DFT results

Within HSE06 hybrid DFT, AgSbSe [Pnma] is found to have a calculated Eg of 0.62 eV.

In the lab, ScVO4 (I41/amd) shows an optical gap of 3.49 eV (77 K, lowest band of the luminescence excitation spectrum). zircon-type scandium vanadate [I41/amd] was studied in r2SCAN+U, where its calculated Eg equals 3.05 eV.

Within HSE06 hybrid DFT, Ag2SiSe3 [Cmc21] is found to have a calculated Eg of 1.49 eV.

Within HSE06 hybrid DFT, Al3SiCN3 [Pm] is found to have a calculated Eg of 4.76 eV.

Within r2SCAN meta-GGA, Ti8V15O52(AsO4) [R3] is found to have a calculated Eg of 2.46 eV.

NaLi2PS4 [I-42m] was studied in an optimally tuned hybrid, where its calculated Eg equals 4.60 eV.

nickel gallium bismuth phosphide (NiGa15Bi8P8) [C2] was studied in r2SCAN+rVV10, where its calculated Eg equals 0.00 eV.

Experiment gives W0.75Mo0.25S2 (alloy, P63/mmc) a band gap of 2.27 eV (1 layer, 300 K, scanning tunnelling spectroscopy). ordered W0.75Mo0.25S2 [P-6m2] was studied in HSE06 hybrid DFT, where its calculated Eg equals 1.30 eV.

Na16Pt7SnH16F64 [C2/m] was studied in HSE06 hybrid DFT, where its calculated Eg equals 4.78 eV.

magnesium lead tin phosphide (Mg15PbSn16P32) [I-4] was studied in r2SCANh, where its calculated Eg equals 1.08 eV.

In the lab, Tm2ZnS4 (Pnma) shows a band gap of 3.6 eV (olivine type). Within HSE06 hybrid DFT, olivine-type Tm2ZnS4 (remark: 4f levels left out) is found to have a calculated Eg of 3.37 eV.

Within HSE06 hybrid DFT, Ag(C4H6N2S)(NO3) [P21/c] is found to have a calculated Eg of 4.04 eV.

In2SnBr6 [R3] was studied in HSE06+D3, where its calculated Eg equals 2.60 eV.

palladium sulfite [P21/m] was studied in DD-r2SCANH with spin-orbit coupling, where its calculated Eg equals 2.93 eV.

pyrochlore Lu2Mn2O7 was studied in r2SCAN+U, where its calculated Eg equals 1.67 eV.

Cu2ZnSiTe2S2 [C2] was studied in r2SCAN meta-GGA, where its calculated Eg equals 1.03 eV.

Within HSE06+D3, ordered Hg0.75Cd0.25S [I-42m] is found to have a calculated Eg of 0.86 eV.

silver magnesium gallium telluride (AgMgGaTe3) [Cm] was studied in DD-RSH-CAM with spin-orbit coupling, where its calculated Eg equals 1.32 eV.

Within r2SCAN meta-GGA, NdBi2O4Cl [P4/mmm] (remark: 4f levels left out) is found to have a calculated Eg of 1.73 eV.

Within r2SCAN meta-GGA, yttrium carbide (Y4C5) [Pmc21] is found to have a calculated Eg of 0.00 eV.

In experiments on SnS (Pnma), the band gap is 1.08 eV (orthorhombic). Within HSE06 hybrid DFT, herzenbergite (tin monosulfide) is found to have a calculated Eg of 1.18 eV.

When BiTaO4 (P-1) is measured, the band gap is 2.77 eV (powder, UV-visible diffuse reflectance). Within HSE06 hybrid DFT, BiTaO4 [P-1] is found to have a calculated Eg of 4.15 eV.

Within r2SCAN+rVV10, Ag2Te2Se [R-3m] is found to have a calculated Eg of 0.00 eV.

Within HSE06 hybrid DFT, Sr4Al6O12S [I-43m] is found to have a calculated Eg of 4.45 eV.

Within GW (G0W0@r2SCAN), aluminum bismuth antimonide (Al2BiSb) [I-42d] (start: r²SCAN) is found to have a calculated Eg of 1.68 eV.

Within r2SCANh, Cu4Al3Sb(SO4)8 [C2/m] is found to have a calculated Eg of 3.77 eV.

In experiments on WSe2 (P63/mmc), the band gap is 1.2 eV (2H). 2H-WSe2 [P63/mmc] was studied in evGW0, where its calculated Eg equals 1.50 eV.

Within HSE06 hybrid DFT, Hg4GeS6 [Cc] is found to have a calculated Eg of 1.19 eV.

cesium neodymium zinc telluride (CsNdZnTe3) [Cmcm] was studied in HSE06 hybrid DFT (remark: 4f levels left out), where its calculated Eg equals 2.12 eV.

yttrium molybdenum oxide (Y6MoO12) [R-3] (start: r²SCAN) was studied in GW (G0W0@r2SCAN), where its calculated Eg equals 4.30 eV.

Within r2SCAN meta-GGA, beryllium molybdenum oxide (Be35MoO36) [P3m1] is found to have a calculated Eg of 1.34 eV.

Within HSE06 hybrid DFT, thallium calcium fluoride (TlCaF3) [R3m] is found to have a calculated Eg of 5.69 eV.